Computed values

1. CuZnS₄ (space group No. 14): PET-OMat-S (machine-learned potential) average volume per atom 17 Å³/atom
2. MgHg₂STe₂ (space group No. 156): PET-OMAD-S (machine-learned potential) average volume per atom 31 Å³/atom
3. Sr3ZrTi2O9 (space group P-3m1): MACE-MPA-0+D3(BJ) (machine-learned potential) average volume per atom 13 Å³/atom
4. In (space group I4/mmm): PET-OMat-S (machine-learned potential) average volume per atom 28 Å³/atom [lab value: volume = 26.02 Å³/atom (diffraction)]
5. low cristobalite (silicon dioxide): MACE-MPA-0 (machine-learned potential) average volume per atom 16 Å³/atom [lab value: volume = 14.11 Å³/atom (10 K, diffraction)]
6. Hf₃TiO₈ (space group No. 71): MACE-MPA-0 (machine-learned potential) average volume per atom 12 Å³/atom
7. In₅P₂As₂Sb (space group No. 119): PBEsol average volume per atom 28 Å³/atom
8. Ta₂GaAg₅ (space group No. 115): PBE average volume per atom 17 Å³/atom
9. L12 PdAu₃: PBEsol average volume per atom 17 Å³/atom
10. NiFe (space group No. 166): EAM (force field) average volume per atom 11 Å³/atom [lab value: NiFe (P4/mmm): volume = 11.49 Å³/atom (diffraction)]
11. Ba₂SrPt₃Sb₃ (space group No. 155): PBE average volume per atom 30 Å³/atom
12. SnGeS₂ (space group No. 8): LDA average volume per atom 21 Å³/atom
13. ZnCdIn₄O₈ (space group No. 216): PBEsol average volume per atom 13 Å³/atom
14. GeSi₂N₄ (space group No. 6): PET-MAD-S 1.6 (machine-learned potential) average volume per atom 11 Å³/atom
15. NbV₂B₃ (space group No. 139): PET-OMat-S (machine-learned potential) average volume per atom 11 Å³/atom
16. CdHgZn₂P₂Cl₂ (space group No. 25): PBEsol average volume per atom 24 Å³/atom